LaAgF₄ in #123; SG4; calculated band gap: 2.83 eV
In₆Al₇ in #166, point defect Pb_In (16-fold site), 1 in 24; r²SCAN (remark: doubtful); lattice constant a: 5.628 Å; lattice constant c: 29.91 Å
SrRuGe3 in P63/mmc, (11-20) surface, 9.2 Å film; HSE12 (remark: doubtful: it includes the strain energy of another functional's geometry); surface energy: 1.26 J/m²
Hf₇NbIn₄ in #8; r²SCAN; volume: 21.4 Å³ per atom
FrK₂CrO₄ in #121, (100) surface plane, 15.9 Å film; r²SCAN (remark: doubtful: the gap is so narrow that the bands may be crossed or inverted); calculated band gap: 0.14 eV
MgCN₂ (magnesium cyanamide) in #166, point defect Hf_Mg, 1 in 16; r²SCAN; calculated widest gap near the Fermi level: 3.635 eV; calculated gap between filled and empty levels: 0.000 eV
Nb₃W₄Mo₄ in #12, (100) surface plane, 14.3 Å film; r2SCAN+D3(BJ); density of states within about 0.2 eV of the Fermi level: 0.555 states/eV per atom
SrNiCu₂ in #160; r²SCAN; lattice constant a: 4.135 Å; lattice constant c: 15.44 Å
Hf₂Ti₂VSe₁₀, free-standing 2D crystal; LDA; work function: 5.56 eV
Ti₅Pt₃ in #193, neutral point defect V_Ti (8-fold site), 32-atom cell; HSE; density of states within about 0.4 eV of the Fermi level: 0.580 states/eV per atom
In₅GaP₂Sb₄ in #1, point defect Sn_In (site 3 of 5), 1 in 10; r²SCAN; density of states within about 0.4 eV of the Fermi level: 0.164 states/eV per atom
PbSnSSe in #166; HSE; calculated band gap: 0.23 eV
Ba5La3S8 in R-3m, Br substituting for S (next to 4 Ba and 2 La), 1 in 16; HSE; substitution energy: 1.35 eV
La2WMoC3 in Cm, (010) surface, 3.4 Å film; GGA-PBEsol; work function: 2.24 eV
InGa₃Al₄Sb₈ in #5; GGA-PBEsol; calculated band gap: 0.31 eV
rock-salt lead selenide in #225, point defect Pt_Pb, 6.25% Pt; PBEsol+SOC (remark: doubtful); net spin moment of the cell: 0.464 μB; largest spin moment on one atom: 0.141 μB; largest orbital moment on one atom, in size: 0.082 μB
Rb₂PdF₃Br in #38, (110) surface plane, 9.0 Å film; r²SCAN (remark: doubtful: the cells may differ in a second way, such as a distortion that only some of them made, so their differences needn't come from the stated change); ionization potential: 4.92 eV
TaS2 in P42/mnm; HISS; density of states within about 0.4 eV of the Fermi level: 0.362 states/eV per atom
Zr₄NiGe in #97, point defect As_Ge, 1 in 4; GGA-PBEsol; density of states within about 0.4 eV of the Fermi level: 1.072 states/eV per atom
Mn₃B₄ in #71, (100) surface plane, 7.3 Å film; HSE (remark: doubtful: it includes the strain energy of another functional's geometry); surface energy: 2.73 J/m²
Tl₂HSBr, film, in (100) orientation,, about 12 Å thick (on the ordered crystal's own axes), with K for the outermost Tl; HSE; calculated smallest direct gap: 2.920 eV
AgF₂H in #166, neutral point defect V_F, 32-atom cell, from the pure elements; LDA (remark: doubtful: it includes the strain energy of another functional's geometry); formation energy: 4.21 eV
CuSn₂ in #62, (001) surface plane, 11.7 Å film; GGA-PBEsol; surface energy: 0.51 J/m²
Pt4Ni3Ga in I4/mmm, (100) surface, 3.8 Å film; HSE (remark: doubtful: the cells may be in different spin or electronic states, so their differences needn't come from the stated change); net magnetic moment: 0.51 μB per atom
In₂ZrI₆ in #148, free-standing 2D crystal, 2 layers; HISS; calculated smallest direct gap: 2.275 eV
Zr₂PtGe in #11, (010) surface plane, 7.8 Å film; GGA-PBEsol; work function: 3.93 eV
W6Mo in I4/mmm, (101) surface, 9.4 Å film; WC; density of states within about 0.2 eV of the Fermi level: 0.763 states/eV per atom
epsilon-HFeO₂, (100) surface plane, 8.3 Å film; GGA-PBEsol (remark: doubtful: two programs disagree under PBEsol); surface energy: 1.63 J/m² [measured: HFeO2 (lepidocrocite (γ), Cmcm): mean surface energy = 0.62 J/m² (surface enthalpy, unhydrated surface)]
AuSn₄Sb₃ in #31, (010) surface plane, 8.0 Å film; r²SCAN; ionization potential: 4.76 eV
MgGeF₄ in #1, free-standing 2D crystal, 2 layers; r2SCAN+rVV10; hole mass (harmonic mean over directions): 2.290 m_e
ZnCN₂ (zinc cyanamide) in #166; PET-OMat-S (machine-learned potential); volume: 11.0 Å³ per atom [measured: ZnCN2 (I-42d): volume = 13.16 Å³/atom (293 K, diffraction)]
RbBeCl3 in C2/m, F substituting for Cl (4-fold site), 1 in 18; HSE; substitution energy: -2.16 eV